DFT results

Calculations on Na₂Li₂TiS₂O₂ (C2/m) with HSE06 hybrid DFT yield a calculated smallest direct gap of 1.190 eV and a median energy of the optical transitions of 5.923 eV.
Calculations on In₂AlPAs₂ (P3m1) (under 6 GPa pressure) with HSE12s yield a calculated smallest direct gap of 1.677 eV.
Calculations on C₇H₅P (Pc) with HSE06+D3 yield a calculated smallest direct gap of 4.147 eV, a shear modulus (Hill average) of 3.00 GPa, a Young's modulus (Hill average) of 7.89 GPa and a Poisson's ratio (Hill average) of 0.314.
With PBEsol0, we obtain for SnPtS4 (P2/m) a calculated smallest direct gap of 2.799 eV.
Calculations on ordered Cs₀.₅K₀.₅ZnP (P3̄m1) with HSE06 hybrid DFT yield a calculated smallest direct gap of 1.515 eV and a hole mass (harmonic mean over directions) of 0.234 m_e.
Calculations on ordered Hf₀.₅Zr₀.₅SiO₄ (P4̄2m) (keeping the HfZrTi₂O₈ lattice) with DFT (PBEsol) yield a calculated smallest direct gap of 1.092 eV.
With HSE06 hybrid DFT, we obtain for Ga₇P₃As₄ (R3m) a calculated smallest direct gap of 1.720 eV.
With r2SCAN meta-GGA, we obtain for Cd7STe6 (R3m) a calculated smallest direct gap of 0.789 eV.
Calculations on C₂₆H₁₆S₂ (P2₁/c) with r2SCAN0 yield a calculated smallest direct gap of 3.920 eV.
Calculations on NaCu2VS4 (P-42m) with r2SCANh yield a calculated smallest direct gap of 1.996 eV.
With DD-r2SCANH, we obtain for orthorhombic BeSiN₂ a calculated smallest direct gap of 7.615 eV.
With HSE06 hybrid DFT, we obtain for CaSF (C2/m) a calculated smallest direct gap of 3.695 eV, a shear modulus (Hill average) of 17.18 GPa, a Young's modulus (Hill average) of 45.91 GPa, a Poisson's ratio (Hill average) of 0.336, a longitudinal speed of sound in a polycrystal of 5.116 km/s and a transverse speed of sound in a polycrystal of 2.544 km/s.
Calculations on C₂₀H₁₈ (C2) (+1.2% biaxial strain parallel to (001)) with B1WC yield a calculated smallest direct gap of 4.242 eV.
With r2SCAN meta-GGA, we obtain for 1T-HfS₂ (+2% [0001] uniaxial strain, lateral dimensions fixed) a calculated smallest direct gap of 2.095 eV.
With HSE06 hybrid DFT, we obtain for MgZn₂Cl₆ (C2/m) (-1.5% biaxial strain parallel to (001)) a calculated smallest direct gap of 6.090 eV.
With HSE06 hybrid DFT, we obtain for NaGaCr₂O₈ (C2/m) (+2.4% biaxial strain parallel to (100)) a calculated smallest direct gap of 3.741 eV, an energy relative to the unstrained cell of 4.700 meV/atom and a mean in-plane stress, positive in tension of 2.365 GPa.
With HSE12s, we obtain for an atomically thin sheet of ordered GeSe₀.₅Te₀.₅ a calculated smallest direct gap of 0.985 eV and a hole mass (harmonic mean over directions) of 0.105 m_e.
Calculations on MgSnO₃ (P4mm) with GW (G0W0@PBE) yield a calculated smallest direct gap of 2.722 eV.
With HSE06@PBE, we obtain for HfGe₂Si₃N₈ (Pm) a calculated smallest direct gap of 3.996 eV.
Calculations on Sn3HgZn3S7 (R3m) with HSE06 hybrid DFT yield a calculated smallest direct gap of 1.199 eV.
With GW (G0W0@r2SCAN), we obtain for B1 YN (-1.5% biaxial strain parallel to (111)) a calculated smallest direct gap of 1.137 eV. In the lab, unstrained YN (Fm-3m) shows a smallest direct gap of 1.45 eV (powder, optical absorption edge).
With HSE06@PBE, we obtain for AlPO4 (P6422) (+1% biaxial strain in the (0001) plane) a calculated smallest direct gap of 7.472 eV.
With rVV10, we obtain for C₁₃H₆F₄O₄S (P2₁2₁2₁) a calculated smallest direct gap of 2.648 eV.
Calculations on PbC₂O₄ (C2/c) (-0.8% biaxial strain parallel to (010)) with r2SCAN+rVV10 yield a calculated smallest direct gap of 3.139 eV.
Calculations on CdH12TeO9 (R3) (on the lattice of MgH12TeO9) with PBEsol+D3 yield a calculated smallest direct gap of 4.294 eV.
With r2SCAN meta-GGA, we obtain for Th3P4-type Hf₃N₄ a calculated smallest direct gap of 1.355 eV. In the lab, it shows a band gap of 1.8 eV (at an unstated temperature, by x-ray absorption and emission).
With rVV10, we obtain for C₉H₈BrNO₂ (P1̄) (under 2 GPa pressure) a calculated smallest direct gap of 1.502 eV.
Calculations on Sr2SnCl8 (C2/m) with DD-r2SCANH yield a calculated smallest direct gap of 4.858 eV and a median energy of the optical transitions of 11.92 eV.
With HSE06 hybrid DFT, we obtain for YInCO (R-3m) a calculated smallest direct gap of 1.240 eV.
Calculations on ordered Sn₀.₅Ge₀.₅O₂ (I4̄m2) with OFR2 yield a calculated smallest direct gap of 1.949 eV.
Calculations on PbS₃ (P2₁/m) with HSE06 hybrid DFT yield a calculated smallest direct gap of 0.688 eV.
Calculations on MgAl₂SnO₆ (P3̄m1) (under 1.5 GPa pressure) with r2SCANh yield a calculated smallest direct gap of 1.560 eV and a median energy of the optical transitions of 12.17 eV.